CdO$_6$Rb$_2$Se$_2$ (R$\bar{3}$m, No. 166) / DFT-PBE / V/N: 18.2 Å³/atom [measured: volume 17.07 Å³/atom (298 K, diffraction)]
GeN$_2$OSi (Cm, No. 8) / DFT-PBEsol / conduction-band effective mass: 0.41 m₀
strontium tin arsenide (SrSn$_2$As$_2$) (R$\bar{3}$m, No. 166), +1.6% (0001) biaxial strain / MACE-MPA-0 (machine-learned potential) / lowest Γ-point phonon frequency excluding acoustic modes (imaginary reported as negative): 53.76 cm^-1
ordered Ta$_{0.75}$Nb$_{0.25}$C (C2/m, No. 12) / PET-OMAD-S (machine-learned potential) / heat of formation: -0.68 eV per atom
ordered Si$_{0.5}$Ge$_{0.25}$Sn$_{0.25}$ (P3m1, No. 156), +2.25% axial strain along [11$\bar{2}$0] at fixed cross-section / DFT-PBE / ⟨d$_{NN}$⟩: 2.498 Å / shortest Sn nearest-neighbour distance: 2.577 Å / maximum first-shell Sn–neighbour separation r$_{max}$: 2.639 Å
CaF2-type NiSi$_2$, +5.4% shear deformation between [001] and [110] / PET-OMat-S (machine-learned potential) / lowest Γ-point phonon frequency excluding acoustic modes (imaginary reported as negative): 273.9 cm^-1
FeMnCoNi (Pmmm) / DFT-PBE / V/N: 11.9 Å³/atom
sodium tantalum nitride (NaTaN$_2$) (R$\bar{3}$m, No. 166), +3% (0001) biaxial strain / DFT-r2SCAN / energy relative to the unstrained structure: 32.50 meV per atom / average in-plane stress (tensile positive): 13.82 GPa
SSeW, freestanding sheet, in-plane ε$_{xx}$ = ε$_{yy}$ = +0.5% / DFT-PBEsol / ionization energy: 5.40 eV
Cd$_5$MnS$_5$Se (P3m1, No. 156), under an applied pressure of 0.5 GPa / PBEsol0 / net spin moment: 0.42 μ_B/atom
HfTi5N6 (P2/m), -2.4% biaxial strain in the (001) plane / DFT (LDA) / density of electronic states g(E) within roughly 0.4 eV on either side of the Fermi level: 0.375 states/eV per atom
B2 AlNi (Pm$\bar{3}$m, No. 221), under an applied pressure of 4 GPa / PET-OMat-S (machine-learned potential) / V/N: 11.7 Å³/atom [measured: AlNi (Pm-3m) at ambient pressure: volume 11.96 Å³/atom (diffraction)]